MgZnO<sub>2</sub> in Pmc2<sub>1</sub>, (010) slab, 22.4 Å thick | r2SCAN | avg. NN distance r<sub>NN</sub> 1.946 Å | distance between the top and bottom atomic planes of the slab 20.52 Å | minimum atomic pair distance r<sub>min</sub> 1.881 Å
cubic gallium arsenide, (110) slab, 18.4 Å thick | PBEsol | conduction band minimum below the vacuum level 3.98 eV [measured: electron affinity = 4.07 eV (single crystal, (110) face, photoelectric threshold minus gap)]
Ga<sub>2</sub>TeSe, neutral antisite Se on the Ga sublattice (Se<sub>Ga</sub>) (next to 1 Ga and 3 Se) in a sheet, 36 atoms per supercell, pure elements as reference | PET-MAD-S 1.6 (machine-learned potential) | energy of formation 2.23 eV
Ti4NbAl2C3 in R3m | PBEsol | density of states N(E) averaged over approximately E<sub>F</sub> ± 0.4 eV 0.349 states/eV per atom
BiSc<sub>2</sub>SbSe<sub>2</sub>Te<sub>4</sub> in Pm | PBE | mass per unit volume 5.562 g/cm^3 | avg. NN distance r<sub>NN</sub> 2.833 Å | unit-cell edge length a 7.283 Å | unit-cell parameter b 4.178 Å | interaxial angle β in the conventional cell 102.2 degrees | avg. distance from Sb to its 6 NNs 3.011 Å
CSi<sub>7</sub> in P1, neutral antisite Si on the C sublattice (Si<sub>C</sub>), -0.75% biaxial epitaxial strain on (001) (ordered-phase indexing), 32-atom simulation cell | PBEsol | density of states N(E) averaged over approximately E<sub>F</sub> ± 0.4 eV 0.079 states/eV per atom
alumina in P3<sub>1</sub>21, (0001) slab, 11.0 Å thick | PBEsol | theoretical bandgap 3.53 eV [measured: bulk Al2O3 (phase not stated): band gap = 8.86 eV]
AgCuAl2 in R3m | MACE-MPA-0 (machine-learned potential) | ΔH<sub>f</sub> -0.02 eV/atom
Al5As4Sb in I-4m2, (100) surface, 6.1 Å film | HSE06 | theoretical smallest valence-to-conduction band gap at the same k-point 0.867 eV
cadmoselite (cadmium selenide), S incorporated on the Se sublattice (S<sub>Se</sub>), site fraction 1/18 | PBEsol | unit-cell edge length a 4.298 Å | lattice parameter c 7.013 Å | mean distance between the dopant and its 4 nearest neighbours 2.545 Å | change in average atomic volume -0.701 %
VSnSe4 in C2/m, sheet, 1 layer | PBE+D3(BJ) | density of states N(E) averaged over approximately E<sub>F</sub> ± 0.2 eV 0.513 states/eV per atom | largest on-site spin moment 1.112 Bohr magnetons
Ga<sub>5</sub>AlN<sub>6</sub> in R3, O incorporated on the N sublattice (O<sub>N</sub>) (site 4 of 4), 16.7% O-doped | PBE (remark: doubtful) | net spin magnetisation per cell 0.236 Bohr magnetons | largest on-site spin moment 0.018 Bohr magnetons
hafnium silicate in Pmn2<sub>1</sub> | PBE (remark: doubtful: it includes the strain energy of another functional's geometry) | ΔH<sub>f</sub> -2.97 eV/atom [measured: HfSiO4 (I41/amd): formation enthalpy = -2050 kJ/mol (powder, 298 K, drop solution calorimetry)]
BaZnAsF in P4/nmm, (100) slab, 6.3 Å thick | LDA | theoretical smallest valence-to-conduction band gap at the same k-point 0.825 eV
ScZrCu<sub>2</sub> in P4/mmm | PBEsol | atomic volume 16.6 Å³ per atom
TiNbRh5Cu2Al5 in P4mm | PBEsol | density of states N(E) averaged over approximately E<sub>F</sub> ± 0.4 eV 0.465 states/eV per atom | excess enthalpy over a mechanical mixture of P4mm Ti<sub>2</sub>Rh<sub>5</sub>Cu<sub>2</sub>Al<sub>5</sub> and P4mm Nb<sub>2</sub>Rh<sub>5</sub>Cu<sub>2</sub>Al<sub>5</sub> 4.232 meV atom⁻¹
HfTi<sub>3</sub>N<sub>4</sub> in C2/m, (010) slab, 7.6 Å thick | PBEsol | density of states N(E) averaged over approximately E<sub>F</sub> ± 0.2 eV 0.547 states/eV per atom
α-zirconium | PBEsol+SOC | theoretical bandgap 0.00 eV [measured: band gap = 0 eV (a metal, no gap)]
monoclinic Cu2GeS3 in Cc | HSEsol | theoretical smallest valence-to-conduction band gap at the same k-point 1.210 eV [measured: band gap = 1.59 eV (exciton photoluminescence)]
LuRuB<sub>4</sub> in Pbam, (010) slab, 17.1 Å thick | MACE-MPA-0 (machine-learned potential) | surface energy γ 2.65 J m⁻²
zinc-blende SiGe, (110) slab, 4.0 Å thick hydrogen-passivated film | r2SCAN | conduction band minimum below the vacuum level 2.77 eV
FeRuZnGe in I4/mmm | PBEsol | density of states N(E) averaged over approximately E<sub>F</sub> ± 0.4 eV 0.883 states/eV per atom | spin polarization around the Fermi energy -58.48 % | largest on-site spin moment 1.581 Bohr magnetons
PdNiGeSi in Pmc2<sub>1</sub>, (010) slab, 5.9 Å thick | PBEsol | density of states N(E) averaged over approximately E<sub>F</sub> ± 0.2 eV 0.504 states/eV per atom
Mg<sub>2</sub>AgAu in P4/mmm | PBEsol | density of states N(E) averaged over approximately E<sub>F</sub> ± 0.4 eV 0.286 states/eV per atom
TeS<sub>3</sub> in Im-3m, P incorporated on the Te sublattice (P<sub>Te</sub>), site fraction 1/8 | PET-OMAD-S (machine-learned potential) | substitution energy -0.15 eV
Ti<sub>2</sub>TaNbSi<sub>8</sub> in Cm, neutral Si vacancy (V<sub>Si</sub>) (site 3 of 6), 24-atom simulation cell | PBEsol | average outward movement of the atoms coordinating the defect site -0.018 Å | maximum host-atom displacement 0.130 Å
zinc metastannate in C2/m | PBEsol | atomic volume 13.5 Å³ per atom
BiSb<sub>3</sub>Te<sub>6</sub> in Pm, two-dimensional crystal, number of layers: 2 | LDA | E<sub>vac</sub> − E<sub>VBM</sub> 4.99 eV
zinc telluride in P6<sub>4</sub>22, (10-10) slab, 6.2 Å thick | PBE (remark: doubtful: it includes the strain energy of another functional's geometry) | surface energy γ 0.32 J m⁻² [measured: ZnTe (F-43m): surface energy = 0.56 J/m² ((110) face, fracture energy, fracture experiments)]
Al<sub>2</sub>PAs in R3m | PBEsol | m<sub>e</sub>* 0.31 mₑ
Cd<sub>2</sub>Hg<sub>2</sub>ZnS<sub>5</sub> in Imm2, (100) slab, 4.1 Å thick | PBEsol | avg. NN distance r<sub>NN</sub> 2.393 Å | distance between the top and bottom atomic planes of the slab 2.630 Å | minimum atomic pair distance r<sub>min</sub> 2.245 Å
P-gold(I) bromide, two-dimensional crystal, number of layers: 4 | revTPSS | conduction band minimum below the vacuum level 3.57 eV